Crystal & Symmetry & Case & observed & Functional & Result \\
\hline
Co1 Ni2 Pt1 Si4 & P2$_1$/m, monoclinic & (001)-plane biaxial strain: +0.8% & - & SevenNet-0 (machine-learned potential) & volume 12.9 Å³ per atom \\
Ag1 Ga1 Se2 & P3m1, trigonal & - & Ag1 Ga1 Se2 (I-42d): volume 24.26 Å³/atom (diffraction) & GGA-PBEsol & volume 24.9 Å³ per atom \\
Al2 Ga1 P3 & Cm, monoclinic & under uniaxial strain of +3% in the [001] direction & - & PBE0@PBE & calculated smallest direct gap 3.182 eV \\
Y2ScBiO6 & R3 & - & - & GGA-PBEsol & volume 14.1 Å³ per atom \\